First-principles data

HSE run on EuCo₂P₂ (space group I4/mmm, tetragonal) finished: calculated Eg = 0.00 eV; vs measured: band gap 0 eV (a metal, no gap)
r²SCAN run on K₂Ca₂PAs (space group P4mm, tetragonal) finished: E_form = -1.00 eV/atom
vdW-DF-cx run on α-titanium (space group P6₃/mmc, hexagonal) finished: calculated Eg = 0.00 eV; vs measured: band gap 0 eV (a metal, no gap)
rVV10 run on HfSe₂ (hafnium diselenide) (space group P2₁/c, monoclinic) finished: calculated Eg = 0.56 eV; vs measured: HfSe2 (P-3m1): band gap 1.13 eV (n-type)